At the PBEsol level, alpha-quartz silica (space group P3₁21, #152) shows an average volume per atom of 12.9 A^3/atom. Measurements on it find a volume of 12.55 Å³/atom (diffraction).

According to r2SCAN, AgCuIn (space group F-43m) has an elastic stiffness c44 of 13.14 GPa, a direction-averaged Drude plasma frequency of 8.818 eV, an orientation-averaged ρλ product of 7.985 10⁻¹⁶ Ω m², a Poisson's ratio ν_H in the Hill approximation of 0.421, a polycrystalline P-wave velocity of 3.464 km s⁻¹ and a transverse wave speed c_T in a polycrystalline solid of 1.282 km s⁻¹.

At the PBEsol level, half-Heusler TaFeSb (space group F-43m) shows a softest optical mode frequency at q = 0 (negative if unstable) of 184.1 cm-1, a one-third of the trace of the high-frequency dielectric tensor of 20.99, a direction-averaged lattice contribution to the thermal conductivity at 300 K of 28.92 W m⁻¹ K⁻¹, an average κ_L at 300 K (isotopically pure) of 29.14 W m⁻¹ K⁻¹, a direction-averaged n(0) of 4.582 and an optical birefringence (extraordinary minus ordinary) of 0.000. Experiment gives TaFeSb (F-43m) a thermal conductivity of 8.8 W/(m K) (polycrystal, 295 K, laser flash).

According to revPBE, HfMoC (space group P3m1) has a ρλ figure of merit for basal-plane transport of 21.13 10⁻¹⁶ Ω m² and a ρλ along the c-axis of 26.34 10⁻¹⁶ Ω m².